Crystal; Symmetry; Case; Method; Remark; Result; expt.
TiSiO4; Cmmm; at 15 GPa; PET-OMAD-S (machine-learned potential); -; "Tr(κL)/3 at 300 K 40.16 W m-1 K-1; directionally averaged lattice thermal conductivity at 300 K without isotope scattering 40.71 W m-1 K-1"; -
trigonal BiCdInCl6; P312; -; DFT (r2SCAN); -; "ρ 3.744 g/cm³; ⟨dNN⟩ 2.717 Å; a 6.962 Å; cell parameter along the c axis 6.855 Å; mean distance between the indium site and the 6 closest atoms 3.188 Å"; -
tetragonal Ca2LiNS; P4/mmm; -; PBEsol on HSE06 bands + spin-orbit coupling; -; "electron mobility (directional average, 300 K) 73.70 cm²/(V s); in-plane (basal) electron mobility at 300 K 75.93 cm²/(V s); μe along c at 300 K 69.25 cm²/(V s)"; -
orthorhombic Bi6Ca4O13; Amm2; pressure: 20 GPa; DFT (r2SCAN); -; lowest ω_opt(Γ) (< 0 if imaginary) 59.16 1/cm; -
rhombohedral Ge3Sn6C; R3m; -; DFT (PBEsol); -; near-Fermi-level density of states (DOS, window half-width ≈ 0.2 eV) 0.155 states/eV per atom; -
CoMn3Ni4; P4/mmm; +2.4% uniaxial strain along [110], other dimensions held; DFT (PBEsol); not the ground state; lowest ω_opt(Γ) (< 0 if imaginary) 89.12 1/cm; -
rhombohedral MnTi3Hf2; R-3m; -; DFT (r2SCAN); without LO-TO splitting; ω_max(Γ) 262 1/cm; -
trigonal Pt3SeS3Te2; P3m1; (0001)-plane biaxial strain: +2.4%; DFT (r2SCAN); -; near-Fermi-level density of states (DOS, window half-width ≈ 0.2 eV) 0.382 states/eV per atom; -
CdZn4STe4; I-4; -; DFT (PBEsol); without LO-TO splitting; ω_max(Γ) 283 1/cm; -
rhombohedral GaRuSr2; R3m; pressure: 1.5 GPa; hybrid DFT (HSE06); -; mean atomic volume 31.3 Å^3/atom; -
orthorhombic ScLaO3; -; -; DFT-LDA; -; mean atomic volume 12.8 Å^3/atom; volume = 13.31 Å³/atom (diffraction)
tetragonal Ta4Zr3HfN4; I4mm; -; PET-OMat-S (machine-learned potential); -; "isotropic shear modulus μ (Hill approximation) 100.6 GPa; polycrystalline Young's modulus (Hill) 258.9 GPa; Γ-point frequency of the computational cell's topmost phonon branch 560.4 1/cm; ΔE_mix vs. P4/nmm ZrTaN and P4/nmm HfTaN 1.010 meV/atom; VRH Poisson's ratio 0.287; longitudinal acoustic velocity (polycrystalline average) 5.351 km/s"; -
rhombohedral ordered In0.875Al0.125As; R3m; -; DFT (r2SCAN); -; computed band gap 0.27 eV; -
matlockite-type BaFCl; -; +3.6% shear, axes [001] and [110]; PET-MAD-S 1.6 (machine-learned potential); -; "strain energy 1.927 meV/atom; shearing stress (τ) 0.722 GPa"; -
orthorhombic AlScSi; Cmcm; -; DFT (r2SCAN); -; E_form -0.62 eV/atom; -
Hg2GeTe4; I-42m; -; rev-vdW-DF2; -; "elastic stiffness constant C33 31.09 GPa; elastic stiffness constant C44 16.60 GPa; VRH Poisson's ratio 0.314; longitudinal acoustic velocity (polycrystalline average) 2.427 km/s; transverse elastic wave velocity in the polycrystal 1.263 km/s; Debye temperature ΘD from the average sound velocity 127.9 K"; -